With DFT-PBE, we obtain for Ge2 Ir3 La1 [P6/mmm] a volume of 18 Å³ per atom.
Calculations on Li2La [Fd-3m] with WC yield a bulk modulus of 21 GPa.
Calculations on Bi4 Pb7 Se13 [C2/m] (-0.5% uniaxial strain along [100]) with DFT-PBEsol yield a mean electron effective mass of 0.14 electron masses.
With GFN1-xTB (tight binding), we obtain for hexagonal close-packed Ru (at 2 GPa) (remark: without LO-TO splitting) a highest zone-center phonon frequency of 209 cm⁻¹.
With MACE-MPA-0 (machine-learned potential), we obtain for ordered Hf₀.₂₅Zr₀.₇₅S₂ [Cmmm] (remark: doubtful: it relaxed to a cell whose proportions differ from the given one's by over 8%) a lowest optical phonon at the zone centre (negative if imaginary) of -110.2 cm⁻¹.
Calculations on C1 Li6 Se1 [P6̄m2] (at 9 GPa) with DFT-r2SCAN yield a density of states within about 0.2 eV of the Fermi level of 0.091 states/eV per atom.
Calculations on Al2 Cu1 Ni1 [P4/mmm] with MS2 yield a density of states within about 0.2 eV of the Fermi level of 0.234 states/eV per atom and a mean Fermi velocity of 8.899 10⁵ m/s.
Calculations on Nb1 O6 Sr2 Zr1 [P4/mmm] with DFT-r2SCAN yield a density of states within about 0.2 eV of the Fermi level of 0.257 states/eV per atom.
Calculations on a 2D sheet of Cl1 I1 Ni1 (+1.2% biaxial strain in its plane) with DFT-HSE06 (remark: doubtful) yield a largest spin moment on one atom of 1.537 μB.
Calculations on SrPd2As2 [P4/nmm] with PET-OMat-S (machine-learned potential) yield a formation energy of -0.8 eV per atom.
With DFT-PBEsol, we obtain for MoGeSi [P4/mmm] (-0.75% biaxial strain in the (001) plane) a lattice constant a of 3.218 Å, a lattice constant c of 8.026 Å, a density of 7.859 g/cm³, a mean distance to the nearest neighbour of 2.610 Å, a shortest distance from Si to its first shell of neighbours of 2.562 Å and a longest distance from Si to its first shell of neighbours of 2.732 Å.
Calculations on ordered In₀.₇₅Ga₀.₂₅Sb [Pmm2] with DFT-PBE yield a lowest optical phonon at the zone centre (negative if imaginary) of -116.8 cm⁻¹.
Calculations on As1 Br1 Na1 Y1 [R3m] (at 6 GPa) with PET-OMAD-S (machine-learned potential) (remark: without LO-TO splitting) yield a highest zone-center phonon frequency of 231 cm⁻¹.
Calculations on B2 MgAu (at 5 GPa) with r2SCAN+D3(BJ) yield a density of states within about 0.2 eV of the Fermi level of 0.257 states/eV per atom and a mean Fermi velocity of 14.19 10⁵ m/s.
With DFT-HSE06, we obtain for SiGe [Pmna] a calculated smallest direct gap of 1.210 eV.
With DFT-HSE06, we obtain for ordered Cd₀.₅Zn₀.₅O [P3m1] (-1.5% biaxial strain in the (0001) plane) a calculated smallest direct gap of 0.844 eV.
With PET-MAD-S 1.6 (machine-learned potential), we obtain for ordered Ba₀.₅Sr₀.₅Ge₃ [Fm3̄m] (remark: without LO-TO splitting) a highest zone-center phonon frequency of 176 cm⁻¹.
With GFN1-xTB (tight binding), we obtain for ordered Sn₀.₃₇₅Ge₀.₆₂₅ [Cm] a volume of 27 Å³ per atom.
Calculations on Hg7 S2 Se5 [R3m] with Stillinger-Weber (force field) yield a shear modulus (Hill average) of 20.16 GPa, a Young's modulus (Hill average) of 53.99 GPa, an elastic constant C11 of 85.66 GPa, an elastic constant C12 of 42.96 GPa, an elastic constant C13 of 39.56 GPa and an elastic constant C33 of 88.29 GPa.
Calculations on GeBi2Sb2Te7 [P-3m1] with DFT (LDA) yield a calculated band gap of 0.2 eV.
With DFT-PBE, we obtain for Al2 As2 In2 P1 Sb1 [C2] a volume of 27 Å³ per atom.
Calculations on C1 Hf1 N1 Ti1 [R3m] with DFT-PBEsol yield a formation energy of -1.5 eV per atom.
With DFT-PBE, we obtain for B2 In1 P3 [R3] (+1% biaxial strain in the (11-20) plane) a volume of 16 Å³ per atom.
Measurements on unstrained RuAl (Pm-3m) find a volume of 13.39 Å³/atom (diffraction). With PET-MAD-S 1.6 (machine-learned potential), we obtain for B2 RuAl [Pm3̄m] (+1.6% uniaxial strain along [001]) a volume of 13 Å³ per atom.
Calculations on FeI2 [P-3m1] with DFT (LDA) yield a calculated band gap of 0.0 eV.
With HSE06@PBE, we obtain for ordered Ge₀.₆₂₅Si₀.₃₇₅ [Pmm2] (-0.75% uniaxial strain along [100]) a calculated smallest direct gap of 1.122 eV.
Calculations on B8 Os1 Rh3 [Amm2] (-2.4% biaxial strain in the (001) plane) with DFT-PBE yield a density of states within about 0.4 eV of the Fermi level of 0.425 states/eV per atom.
Experiment gives Bi2 K4 Zn1 (C2221) a = 6.176, b = 10.596, c = 17.466 Å (293 K, diffraction, on the paper's own axes). Calculations on Bi2 K4 Zn1 [C222₁] with DFT-r2SCAN yield a lattice constant a of 6.275 Å, a lattice constant b of 10.55 Å, a lattice constant c of 17.33 Å, a density of 3.701 g/cm³ and a mean distance to the nearest neighbour of 3.168 Å.
Calculations on a 2D sheet of Bi3 Sb1 Te6 (-2.4% uniaxial strain along a shortest lattice vector) with DFT-PBE yield a lattice constant a of 4.283 Å, a lattice constant b of 7.661 Å, a mean distance to the nearest neighbour of 3.071 Å, a height between the outermost atoms of 7.616 Å, a shortest distance from Te to its first shell of neighbours of 2.977 Å and a longest distance from Te to its first shell of neighbours of 3.298 Å.
With DFT-r2SCAN, we obtain for Ga4AlAs5 [Imm2] (+1.5% uniaxial strain along [010]) a lattice constant a of 4.009 Å, a lattice constant b of 20.33 Å, a lattice constant c of 5.633 Å, a density of 4.922 g/cm³, a mean distance to the nearest neighbour of 2.456 Å and a shortest distance from Al to its first shell of neighbours of 2.452 Å.
Calculations on B2NP [R3m] with DFT-r2SCAN (remark: without LO-TO splitting) yield a highest zone-center phonon frequency of 987 cm⁻¹.
With AM05, we obtain for Ag1 Se1 Tl1 [Pnma] a calculated smallest direct gap of 0.580 eV.